DFT results

Compound, Space group, System, Functional, Remark, V/N [Å³ per atom], experimental value
As1 Lu2 Te1, P63/mmc, -, DFT (PBEsol), -, 24.2, -
ramsdellite TiO2, Pnma, +1.2% uniaxial strain along [001], r²SCAN+D3(BJ), -, 11.2, unstrained TiO2 (Pnma): volume = 11.43 Å³/atom (diffraction)
SnO2 (tin dioxide), I-42d, -, hybrid DFT (HSE06), -, 23.3, SnO2 (P42/mnm): volume = 11.91 Å³/atom (diffraction)
Ti3Ru, Immm, -, PET-OMat-S (machine-learned potential), -, 15.8, -
C1 N4 Nb5, R-3m, 1.5 GPa, DFT (PBEsol), -, 10.6, -
C6H5ClN2, P-1, -, PET-MAD-S 1.6+D3(BJ) (machine-learned potential), -, 11.4, "volume = 12.61 Å³/atom (123 K, diffraction)"
KAgO2, Cmcm, -, hybrid DFT (HSE06), -, 19.3, -
TaNbSe5, C2/m, -, MACE-MPA-0 (machine-learned potential), -, 28.3, -
Al4 As1 N2 Sb1, Pmm2, biaxially strained by +1% in the (100) plane, DFT (PBEsol), "doubtful: the k-mesh, or the interpolation on it, may be too coarse", 16.5, -
In1 Nb8, I4/mmm, -, DFT (r2SCAN), -, 18.5, -
Ag5 O4 P1 Se1, P4/nmm, -, mBEEF, -, 16.3, -
ordered Zr0.25Ti1.75N, Amm2, uniaxial strain ε = +1.6% along [100], DFT (r2SCAN), -, 12.9, -
Cu4ZnCdSi2S4Se4, P1, -1% uniaxial strain along [010], MACE-MPA-0 (machine-learned potential), -, 20.7, -
HfSnS2Te2, Imma, -, DFT (r2SCAN), -, 28.1, -
Ba1 Mg2 O7 Si2, C2/c, uniaxial strain ε = -2% along [100], PET-OMAD-S (machine-learned potential), -, 13.0, unstrained Ba1 Mg2 O7 Si2 (C2/c): volume = 13.19 Å³/atom (diffraction)
MgO (magnesium oxide), Pm-3m, 12 GPa, rigid-ion Morse (force field), -, 8.4, "MgO (Fm-3m) at ambient pressure: volume = 9.34 Å³/atom (296 K, diffraction)"